tetragonal ZrO₂ (space group P4₂/nmc), uniaxial strain ∥ [100]: +2%; r2SCAN; atomic volume: 11 Å^3/atom [observed: unstrained ZrO2 (P42/nmc): volume = 11.13 Å³/atom (diffraction)]
tetragonal SrGaAlTe₄ (space group P4/nbm); optB88-vdW; E_f: -0.9 eV/atom